Calculated properties

## Mg5CdO6 (C2/m)
r2SCAN meta-GGA results
volume: 10 Å³/atom

## monoclinic Zn(N3)2 (C2, no. 5)
r2SCAN meta-GGA results
volume: 14 Å³/atom

## rhombohedral CaTiO3 (R-3c, no. 167)
B3LYP results
volume: 11 Å³/atom
measured: CaTiO3 (Pnma): volume = 11.17 Å³/atom (298 K, diffraction)

## La4Se7S (P1)
r2SCAN meta-GGA results
volume: 26 Å³/atom

## Ag2PSe4 (I-42m)
r2SCAN meta-GGA results
volume: 27 Å³/atom

## monoclinic LiSiS2 (P2/c, no. 13)
r2SCAN+rVV10 results
volume: 21 Å³/atom

## rhombohedral Mg3Pd4Bi (R-3m, no. 166)
r2SCAN+rVV10 results
volume: 17 Å³/atom

## hexagonal Ca5Al5Sn (P-6m2, no. 187)
r2SCAN meta-GGA results
volume: 25 Å³/atom

## Ca3MoN4 (Pmn21)
r2SCAN meta-GGA results
volume: 16 Å³/atom

## orthorhombic Bi2GeO5 (Cmc21, no. 36)
r2SCAN meta-GGA results
volume: 15 Å³/atom
measured: volume = 14.46 Å³/atom (diffraction)

## orthorhombic Zr3ZnC (Cmcm, no. 63)
r2SCAN meta-GGA results
volume: 18 Å³/atom

## arsenopyrite-type RuSbS
r2SCAN+rVV10 results
volume: 18 Å³/atom

## tetragonal CaPt3Ge (P4mm, no. 99)
r2SCAN meta-GGA results
volume: 18 Å³/atom

## tetragonal Ag2BeSiTe4 (I-42m, no. 121)
r2SCAN meta-GGA results
volume: 28 Å³/atom

## orthorhombic Y3SiS2 (Immm, no. 71)
r2SCAN meta-GGA results
volume: 23 Å³/atom

## tetragonal BeCdSn2As4 (I-4, no. 82)
r2SCAN+rVV10 results
volume: 25 Å³/atom